Simulation summary

compound; space group; case; functional; remark; result; experimental value
tetragonal LaVO4; I41/amd; Ru substituting for V, 1 in 6; DD-r²SCANH; doubtful; theoretical widest gap near the Fermi level 2.850 eV; undoped LaVO4 (monoclinic monazite, P21/c): band gap 3.5 eV (powder)
trigonal Ga4Al20SiAs11Sb12; No. 156; -; HSE; -; "theoretical widest gap near the Fermi level 0.929 eV; theoretical gap between filled and empty levels 0.000 eV"; -